Calculated properties

[r²SCAN] GeO4Ti (space group I41md): magnetic moment = 0.0 μ_B/atom
[r2SCAN+rVV10] Pb4SnTe5 (space group R-3m), (10-14) surface: specific surface energy = 0.4 J m⁻²
[rev-vdW-DF2] Sc2PbS (space group P63/mmc): volume per atom = 21 Å³ per atom
[HSE] AlCdSbSe (space group R3m): calculated lowest direct bandgap = 1.24 eV, calculated band gap with SOC = 1.03 eV
[the Wannier-Mott model (on r2SCAN's masses and permittivity)] perovskite CdHfO3 (remark: by the Wannier-Mott model): calculated E_b of the optical-gap exciton = 0.17 eV
[r2SCAN+rVV10] Au2Rb6Se (space group R-3m): density = 3.86 g/cm³, energy above the convex hull of competing phases = 86 meV atom⁻¹, cohesive energy per atom = 2.16 eV/atom, DOS at the Fermi level = 0.37 per eV per atom
[r2SCAN+rVV10] ordered GaSb0.5As0.5 (space group I-42d): magnetic moment = 0.0 μ_B/atom
[HSE] Ca2F8Zr (space group I-42m): calculated band gap E_g = 8.9 eV
[r2SCAN+rVV10] KMgSb (space group P4/nmm): volume per atom = 31 Å³ per atom; vs experimental value: volume 31.65 Å³/atom (diffraction)
[rev-vdW-DF2] NbTe5 (space group Cmcm): magnetic moment = 0.0 μ_B/atom
[r²SCAN] Co8Cu (space group I4/mmm): bulk elastic modulus = 204 GPa
[r²SCAN] PbCl2-type BaF2: formation energy = -4.2 eV/atom; vs experimental value: BaF2 (Fm-3m): formation enthalpy -1208 kJ/mol (298 K)
[r²SCAN] BCo2Ta (space group P21/c): volume per atom = 11 Å³ per atom
[r²SCAN] Au3LaSr (space group Cmcm), (010) facet: specific surface energy = 0.7 J m⁻²
[r²SCAN] Ga3OsY2 (space group Cm): density = 8.04 g/cm³, energy above the convex hull of competing phases = 87 meV atom⁻¹, cohesive energy per atom = 4.73 eV/atom, DOS at the Fermi level = 0.58 per eV per atom
[r²SCAN] B2C2Th (space group P4/mbm), (111) facet: workfunction = 2.9 eV
[PBEsol+DMFT at 600 K] inverse trirutile O6V2W: relative contribution of one type of magnetic ion to the states at the poorer band edge (DMFT) = 61 %
[r²SCAN] Fe3GeTa2 (space group P63/mmc): volume per atom = 14 Å³ per atom
[r2SCAN+U] Co2F9K3Mg (space group P4/mmm): bulk elastic modulus = 81 GPa
[r²SCAN] KLiS (space group P4/nmm): magnetic moment = 0.0 μ_B/atom
[r²SCAN] Tc4Co11Ge5 (space group R-3m): density = 9.48 g/cm³, energy above the convex hull of competing phases = 106 meV atom⁻¹, cohesive energy per atom = 4.80 eV/atom, DOS at the Fermi level = 0.33 per eV per atom
[r²SCAN] CsCl-type OSr, (100) facet (remark: perhaps lowered by a distortion): specific surface energy = 0.6 J m⁻²
[r²SCAN] infinite-layer CuO2Sr (space group P4/mmm): formation energy = -1.9 eV/atom
[r²SCAN] AgY3 (space group Pnma): density = 5.34 g/cm³, energy above the convex hull of competing phases = 33 meV atom⁻¹, cohesive energy per atom = 3.94 eV/atom, DOS at the Fermi level = 0.64 per eV per atom
[r²SCAN] B6Ta2Zr (space group P6/mmm): bulk elastic modulus = 291 GPa
[r2SCAN+rVV10] Cl3RbSr (space group R-3), (01-12) facet: specific surface energy = 0.3 J m⁻²
[r²SCAN] Al6Ca4O13 (space group I-43m): volume per atom = 15 Å³ per atom; vs experimental value: volume 15.12 Å³/atom (diffraction)
[r²SCAN] Ir2La5 (space group C2/c): formation energy = -0.6 eV/atom
[r²SCAN] CeH5Sr (space group Cc) (remark: the magnetic order is undecided): magnetic moment = 0.1 μ_B/atom
[r²SCAN] AgBO2 (space group Cc), (130) facet (remark: may be polar): specific surface energy = 0.6 J m⁻²
[r²SCAN] CoScTe (space group F-43m): structural energy difference, ZrBeSi prototype minus this structure = 279 meV atom⁻¹
[r²SCAN] NiO4Os (space group Cmmm): maximum magnetic moment on an individual atom = 1.43 μB, magnetization = 0.18 T, magnitude of the spin polarisation of the Fermi-level density of states = 32 %, E(lowest non-FM order) − E(FM) = 28 meV per magnetic atom